rVV10 run on SnMo2Se2Te4 (P3m1, trigonal) finished: mass density = 6.623 g/cm^3, mean distance to the closest neighbouring atom = 2.780 Å, lattice constant a = 3.686 Å, lattice parameter c = 20.86 Å, mean bond length between the Sn site and its 6 nearest neighbours = 2.779 Å
optB88-vdW run on Al2GeS (I-42d, tetragonal), external pressure of 2 GPa finished: average volume per atom = 21.8 Å^3/atom
HLE17 run on Ga3Al3P4Sb2 (P3m1) finished: calculated VBM–CBM gap = 0.24 eV
MACE-MPA-0 (machine-learned potential) run on Sc6AgTeSe (P-62m, hexagonal) finished: formation energy per atom = -0.63 eV atom⁻¹
r²SCAN+D3(BJ)-ATM+SOC run on Al2W5 (R-3m, rhombohedral) finished: average volume per atom = 15.4 Å^3/atom
DFT-PBEsol run on Cs2RbTaOF5 (I4mm) (remark: doubtful: a missing or small moment may come from starting with too little spin, or none) finished: electronic density of states near the Fermi level (within about 0.2 eV) = 0.562 states/eV per atom
hybrid DFT (HSE06) run on θ-Al2Cu, [100] axis strained by -2.25%, remaining dimensions unchanged (remark: doubtful: the k-mesh, or the interpolation on it, may be too coarse) finished: electronic density of states near the Fermi level (within about 0.2 eV) = 0.289 states/eV per atom
SevenNet-0 (machine-learned potential) run on Pd8AgAu (P2/m, monoclinic) finished: average volume per atom = 15.9 Å^3/atom
DFT-PBEsol run on UCo5Si3 (P4/mmm, tetragonal), (001)-plane biaxial strain: +0.75% finished: magnetic moment per atom = 0.60 μB per atom
MACE-MPA-0 (machine-learned potential) run on Sc3Sb2Te (P-3m1, trigonal) (remark: without LO-TO splitting) finished: top zone-centre optical mode = 208 cm⁻¹
DFT (r2SCAN) run on Pt2CoNiAl6 (Pm, monoclinic), (001)-plane biaxial strain: +4.5% finished: lattice constant a = 5.282 Å, unit cell dimension b = 4.280 Å, lattice parameter c = 6.883 Å, mass density = 7.145 g/cm^3, mean distance to the closest neighbouring atom = 2.469 Å, shortest Pt–neighbor distance in the first coordination shell = 2.543 Å
hybrid DFT (HSE06) run on PtPdV6Si4 (Pm, monoclinic), uniaxial [010] strain of -3% finished: electronic density of states near the Fermi level (within about 0.4 eV) = 0.431 states/eV per atom, strain energy per atom = 5.205 meV atom⁻¹, applied uniaxial stress (σ > 0 for tension) = -3.482 GPa
DFT (LDA) run on BaSrSn4 (P2/m) (remark: doubtful: it includes the strain energy of another functional's geometry) finished: formation energy per atom = -0.65 eV atom⁻¹
EAM (force field) run on Au2Pb (Fd-3m, cubic), (001)-plane biaxial strain: -1% finished: strain energy per atom = 1.240 meV atom⁻¹, mean biaxial stress (tension positive) = -0.953 GPa
r²SCAN+rVV10 run on SrRuO3 (I4/mcm), at 4.5 GPa finished: magnetic moment per atom = 0.40 μB per atom; vs observed: SrRuO3 (orthorhombic perovskite, Pnma) at ambient pressure: saturation moment per atom = 0.32 μB (single crystal, magnetization)
DFT-PBEsol run on Ce2N2Cl5 (Cmmm, orthorhombic) finished: average volume per atom = 26.0 Å^3/atom
DFT-PBEsol run on Li7Mn5O12 (P2/m, monoclinic), (100)-plane biaxial strain: -1% finished: lattice constant a = 4.877 Å, unit cell dimension b = 8.348 Å, lattice parameter c = 4.950 Å, mass density = 4.476 g/cm^3, mean distance to the closest neighbouring atom = 1.933 Å, shortest Mn–neighbor distance in the first coordination shell = 1.876 Å
hybrid DFT (HSE06) run on NiPdIn2 (Pmm2) finished: calculated VBM–CBM gap = 0.00 eV
LAK run on In2WO6 (I-42m, tetragonal) finished: formation energy per atom = -2.12 eV atom⁻¹
WC run on ordered Ba0.5Sr0.5Sc2O4 (P-31m, trigonal) (remark: doubtful: it includes the strain energy of another functional's geometry) finished: formation energy per atom = -3.25 eV atom⁻¹
SevenNet-l3i5 (machine-learned potential) run on NiVO4 (C2/m, monoclinic) finished: average volume per atom = 11.7 Å^3/atom
PET-OMAD-S (machine-learned potential) run on InAlTe2 (Cm) finished: formation energy per atom = -0.32 eV atom⁻¹
MACE-MPA-0 (machine-learned potential) run on ordered Hf0.25Zr0.75Zn2 (P3m1, trigonal) finished: c44 = 50.41 GPa, Poisson's ratio (Voigt–Reuss–Hill average) = 0.275, longitudinal sound speed in the polycrystalline material = 4.438 km s⁻¹, shear sound speed (polycrystalline) = 2.472 km s⁻¹, Debye temperature from elastic wave velocities = 320.4 K
DFT (LDA) run on AuCu2Li (I-4m2), +0.8% biaxial strain in the (110) plane finished: calculated VBM–CBM gap = 0.00 eV
DFT (r2SCAN) run on Ag2ZnIn2S5 (Cm, monoclinic) finished: average volume per atom = 23.4 Å^3/atom
BLYP run on Mg2FeH6 (Fm-3m), +6.75% shear strain between [110] and [001] finished: wavenumber of the lowest-lying optical phonon at the Brillouin zone centre (negative if imaginary) = -243.3 cm⁻¹
DFT (r2SCAN) run on KLaSSe (R3m, rhombohedral) finished: m_h* (harmonic average over directions) = 0.799 m_0, polycrystalline shear modulus in the Voigt-Reuss-Hill approximation = 22.98 GPa, Young's modulus E in the Hill approximation = 57.26 GPa, c11 = 79.18 GPa, c12 = 23.85 GPa
SCAN run on ZrHfMoN3 (I4mm, tetragonal) (remark: doubtful: it includes the strain energy of another functional's geometry) finished: formation energy per atom = -1.43 eV atom⁻¹
PET-MAD-S 1.6 (machine-learned potential) run on Hf2In2C (R-3m) finished: average volume per atom = 19.3 Å^3/atom
DFT (r2SCAN) run on GaAl5P4As2 (Cm, monoclinic), (001)-plane biaxial strain: +2% finished: lattice constant a = 14.81 Å, unit cell dimension b = 3.986 Å, lattice parameter c = 9.196 Å, mass density = 3.045 g/cm^3, mean distance to the closest neighbouring atom = 2.396 Å, shortest P–neighbor distance in the first coordination shell = 2.368 Å
SOGGA11 run on Ta2NiPt (Pmm2, orthorhombic), external pressure of 2 GPa finished: average volume per atom = 15.7 Å^3/atom
DFT (r2SCAN) run on Sc2CoSn (P4/mmm, tetragonal) (remark: doubtful: it relaxed to a cell whose proportions differ from the given one's by over 8%) finished: wavenumber of the lowest-lying optical phonon at the Brillouin zone centre (negative if imaginary) = 121.2 cm⁻¹